Calculated properties

According to PBEsol with ACBN0's U's, defect chalcopyrite mercury gallium selenide (I-4) (r2SCAN+rVV10 optimized structure) has a computed bandgap energy of 1.63 eV. As measured, it has a band gap of 1.95 eV.